DFT results

Q: What does r2SCAN meta-GGA give for tetragonal K1 Li1 Te1 [P4/nmm, no. 129]?
A: The volume is 30 Å³/atom.
When it is measured, the volume is 30.12 Å³/atom (diffraction).

Q: What does HSEsol give for monoclinic Au3 Cs1 S2 [C2, no. 5]?
A: The volume is 36 Å³/atom.
Experiment gives Au3 Cs1 S2 (P-3m1) a volume of 28.11 Å³/atom (diffraction).

Q: What does r2SCAN meta-GGA give for rhombohedral Al3 Cd1 La2 [R-3m, no. 166]?
A: The volume is 23 Å³/atom.

Task: estimate the r2SCAN meta-GGA result for triclinic F6 O2 Pt1 [P-1, no. 2].
Answer: volume 14 Å³/atom
Measurements on F6 O2 Pt1 (Ia-3) find a volume of 14.02 Å³/atom (diffraction).